[rev-vdW-DF2] rock-salt BaSe in Fm-3m, +0.8% biaxial strain in the (001) plane: volume per atom = 37 Å³ per atom [experiment: unstrained BaSe (Fm-3m): volume 35.94 Å³/atom (diffraction)]
[PBEsol] GeZrO4 in Cmmm: volume per atom = 11 Å³ per atom [experiment: GeZrO4 (I41/a): volume 10.41 Å³/atom (diffraction)]
[PBE] orthorhombic Cu3CSe in Amm2, #38, +1.6% uniaxial strain along [010]: volume per atom = 13 Å³ per atom
[MACE-MPA-0 (machine-learned potential)] SnTe2O6 in Pa-3: volume per atom = 18 Å³ per atom